Calculated properties

## rhombohedral AgNiAsCl (R3m, rhombohedral), -0.8% biaxial strain parallel to (0001)
GGA-PBEsol results
volume: 17.5 Å3/atom

## Cs2ZnBr4 (Pnma)
r²SCAN results
volume: 38.6 Å3/atom
experiment: volume 38.24 Å³/atom (diffraction)

## hexagonal MgCuO2 (P-6m2, hexagonal)
GGA-PBEsol results
volume: 10.8 Å3/atom

## MoPt2-type VPt2, -1.2% biaxial strain parallel to (100)
r²SCAN results
volume: 14.2 Å3/atom
experiment: unstrained VPt2 (Immm): volume 14.39 Å³/atom (diffraction)

## clausthalite (PbSe)
GGA-PBE results
volume: 30.3 Å3/atom
experiment: volume 28.67 Å³/atom (298 K, diffraction)

## tetragonal Cu3Al3N2F6 (P-4m2, tetragonal), at 8 GPa
GGA-PBE results
volume: 10.1 Å3/atom

## monoclinic TaMo7 (C2/m, monoclinic)
EAM (force field) results
volume: 15.9 Å3/atom

## MnP-type PdGe (Pnma)
MACE-MPA-0 (machine-learned potential) results
volume: 16.5 Å3/atom
experiment: volume 15.75 Å³/atom (diffraction)

## Tb2Ni6Ge5 (I4/mmm)
GGA-PBE results
volume: 15.6 Å3/atom

## Cd2AsCl (R3m), +2.4% biaxial strain in the (0001) plane
PET-OMAD-S (machine-learned potential) results
volume: 29.7 Å3/atom

## tetragonal ordered Cd0.2Hg0.8S (I-4m2, tetragonal)
r²SCAN results
volume: 25.9 Å3/atom

## four-layer hexagonal BaRuO3, -1.5% biaxial strain parallel to (0001)
PET-OMAD-S (machine-learned potential) results
volume: 13.0 Å3/atom
experiment: unstrained BaRuO3 (R-3m): volume 13.78 Å³/atom (diffraction)

## trigonal InGa3Al2P6 (P3m1, trigonal)
MACE-MPA-0 (machine-learned potential) results
volume: 21.8 Å3/atom

## hexagonal GeSb2Te4 (R-3m)
optB88-vdW results
volume: 32.0 Å3/atom

## trigonal ordered GaSe0.75S0.25 (P3m1, trigonal)
DFT-LDA results
volume: 23.0 Å3/atom

## RuV2NbO8 (Cm)
PET-OMat-S (machine-learned potential) results
volume: 12.8 Å3/atom